| Crystal | Symmetry | Case | Functional | Remark | Result | observed |
|---|---|---|---|---|---|---|
| TiTaCN(11-20) | R3m | film 7.7 angstroms in thickness | BLYP | - | average DOS within approximately ±0.2 eV of the Fermi level 0.444 states/eV per atom | - |
| RbC<sub>8</sub> | P6/mmm | - | DFT (LDA) | - | lowest zone-center optical phonon frequency (negative if imaginary) 59.52 cm^-1 | - |
| InAl<sub>3</sub>C<sub>3</sub> | P-6m2 | - | DFT-PBE | - | average DOS within approximately ±0.4 eV of the Fermi level 0.254 states/eV per atom | - |
| NbW2CN2 | P-6m2 | neutral W vacancy, 24-atom cell | MS2 | doubtful | average DOS within approximately ±0.4 eV of the Fermi level 0.223 states/eV per atom | - |
| MnP-type ZrTe(001) | - | film 14.1 angstroms in thickness | DFT (LDA) | - | E<sub>vac</sub> − E<sub>F</sub> 3.90 eV | - |
| Ta | - | slab model of the (001) surface, thickness ≈ 10 Å | SCAN | - | average DOS within approximately ±0.2 eV of the Fermi level 0.810 states/eV per atom | - |
| ordered AlSb<sub>0.25</sub>As<sub>0.75</sub> | P-43m | - | DFT-PBE | - | average volume per atom 25.1 Å3/atom | - |
| vacancy-ordered double perovskite Rb<sub>2</sub>SnBr<sub>6</sub>(111) | - | film 12.3 angstroms in thickness | PET-OMat-S (machine-learned potential) | - | E<sub>surf</sub> 0.03 J m-2 | - |
| β-BaZn<sub>2</sub>As<sub>2</sub> | I4/mmm | neutral antisite arsenic on the zinc sublattice (As<sub>Zn</sub>), 25-atom supercell | DFT-PBEsol | - | average outward relaxation of the first-neighbor shell around the defect 0.067 Å; max. displacement of host atoms 0.079 Å | - |
| WMo<sub>2</sub>(001) | Cmcm | film 6.7 angstroms in thickness | DFT (LDA) | doubtful: it includes the strain energy of another functional's geometry | E<sub>surf</sub> 3.60 J m-2 | - |
| ordered W<sub>0.5</sub>Mo<sub>0.5</sub>Al<sub>5</sub> | P312 | silicon on the aluminum site (Si<sub>Al</sub>) (site 4 of 5), on 1 of 40 sublattice sites | DFT-PBEsol | - | average DOS within approximately ±0.4 eV of the Fermi level 0.203 states/eV per atom | - |
| PbSiGeC | I2<sub>1</sub>2<sub>1</sub>2<sub>1</sub> | - | DFT-PBEsol | - | ρ<sub>calc</sub> 7.045 g/cm³; avg. NN distance r<sub>NN</sub> 2.153 Å; lattice parameter a 5.152 Å; unit-cell edge length b 5.499 Å; c 10.65 Å; average nearest-neighbor distance around Ge (CN = 4) 2.546 Å | - |
| ordered In<sub>0.5</sub>Ga<sub>0.5</sub>S | P-3m1 | free-standing 2D crystal, thickness of 3 layers | r2SCAN+rVV10 | - | computed E<sub>g</sub>^dir 1.865 eV | - |
| hcp Ag | P63/mmc | - | SCC-DFTB (tight binding) | - | average volume per atom 19.3 Å3/atom | volume 17.81 Å³/atom (diffraction) |
| CaHfPt<sub>2</sub>(010) | Amm2 | film 6.8 angstroms in thickness | DFT-PBEsol | - | E<sub>vac</sub> − E<sub>F</sub> 2.91 eV | - |
| ordered In<sub>0.25</sub>Ga<sub>0.25</sub>Al<sub>0.5</sub>N(11-20) | P3m1 | film 8.1 angstroms in thickness | DFT-PBE | - | ionization energy 5.44 eV | - |
| MoGe<sub>2</sub>(001) | Pnma | film 4.3 angstroms in thickness | PW91 | doubtful: it includes the strain energy of another functional's geometry | E<sub>surf</sub> 2.15 J m-2 | - |
| α-cristobalite SiO<sub>2</sub> | - | - | DFT-PBEsol | doubtful | average volume per atom 14.6 Å3/atom | volume 14.27 Å³/atom (diffraction) |
| AlTaO4 | P2/c | - | MACE-MPA-0+D3(BJ) (machine-learned potential) | - | formation enthalpy -3.14 eV atom⁻¹ | - |
| HfCl<sub>4</sub> | P2/c | - | optB88-vdW | - | average volume per atom 25.8 Å3/atom | volume 27.35 Å³/atom (diffraction) |
| K<sub>3</sub>Sb(0001) | P6<sub>3</sub>/mmc | film 5.3 angstroms in thickness | DFT-PBEsol | - | E<sub>surf</sub> 0.20 J m-2 | - |
| R8 Si(11-20) | R-3 | H-terminated 16.5 Å slab | DFT-PBE | - | CBM depth below vacuum 4.09 eV | - |
| CuAg<sub>3</sub>O<sub>2</sub> | R-3m | - | DFT (r2SCAN) | - | average electron effective mass 1.41 m_0 | - |
| Y<sub>3</sub>Sc<sub>2</sub>GaN<sub>6</sub> | P3m1 | neutral antisite scandium on the yttrium sublattice (Sc<sub>Y</sub>) (site 3 of 3), 36-atom supercell | DFT (r2SCAN) | - | computed width of the largest electronic gap close to E<sub>F</sub> 0.725 eV; computed highest occupied to lowest unoccupied eigenvalue gap 0.725 eV | - |